First-principles data

1. Ag₂CuSiS₄ (I4̄, tetragonal): DFT-HSE06 (remark: without LO-TO splitting) maximum zone-center phonon frequency (no LO-TO splitting) 501 cm-1
2. Pb₇SnTe₈ (P4/mmm, tetragonal): DFT-PBEsol (remark: without LO-TO splitting) maximum zone-center phonon frequency (no LO-TO splitting) 102 cm-1
3. SrBi₂O₆ (P3̄1m, trigonal), +1.5% biaxial strain parallel to (101̄0): DFT-HSE06 (remark: without LO-TO splitting) maximum zone-center phonon frequency (no LO-TO splitting) 591 cm-1
4. NiAs-type SnCu (P63/mmc), +1.2% biaxial strain in the (10-10) plane: DFT-HSE06 (remark: without LO-TO splitting) maximum zone-center phonon frequency (no LO-TO splitting) 212 cm-1
5. rhombohedral trinickel carbide, +1.2% biaxial strain parallel to (0001): DFT-HSE06 (remark: without LO-TO splitting) maximum zone-center phonon frequency (no LO-TO splitting) 694 cm-1
6. KLiCu2Br4 (I222), -1% uniaxial strain along [010]: DFT-r2SCAN (remark: without LO-TO splitting) maximum zone-center phonon frequency (no LO-TO splitting) 303 cm-1
7. Hf₂TiSe₆ (R3̄, rhombohedral): rVV10 (remark: without LO-TO splitting) maximum zone-center phonon frequency (no LO-TO splitting) 229 cm-1
8. ZrS2 (P63mc), +1% uniaxial strain along [11-20]: rVV10 (remark: without LO-TO splitting) maximum zone-center phonon frequency (no LO-TO splitting) 329 cm-1 [experiment: unstrained ZrS2 (1T trigonal (phase I), P-3m1): highest zone-centre phonon = 332.7 cm⁻¹ (powder, Raman scattering)]
9. ScMoN₃ (Pmc2₁, orthorhombic): PET-OMat-S+D3(BJ) (machine-learned potential) (remark: without LO-TO splitting) maximum zone-center phonon frequency (no LO-TO splitting) 892 cm-1
10. Ti3CuAl2 (P4/mmm): DFT-PBEsol (remark: without LO-TO splitting) maximum zone-center phonon frequency (no LO-TO splitting) 320 cm-1
11. BaScPt₂Zn (I4̄m2, tetragonal): DFT-PBEsol (remark: without LO-TO splitting) maximum zone-center phonon frequency (no LO-TO splitting) 247 cm-1
12. D019 YMg₃: DFT-PBEsol (remark: without LO-TO splitting) maximum zone-center phonon frequency (no LO-TO splitting) 254 cm-1
13. MgAg₂GeS₄ (I4̄2m, tetragonal): DFT-HSE06 (remark: without LO-TO splitting) maximum zone-center phonon frequency (no LO-TO splitting) 380 cm-1
14. TaCr2 (Fd-3m), +0.75% biaxial strain in the (111) plane: DFT-HSE06 (remark: without LO-TO splitting) maximum zone-center phonon frequency (no LO-TO splitting) 411 cm-1
15. InGaSSe₂ (Cc, monoclinic), -1.5% biaxial strain parallel to (010): DFT-PBEsol (remark: without LO-TO splitting) maximum zone-center phonon frequency (no LO-TO splitting) 371 cm-1
16. KScTe₂ (P6₃/mmc, hexagonal): DFT-HSE06 (remark: without LO-TO splitting) maximum zone-center phonon frequency (no LO-TO splitting) 255 cm-1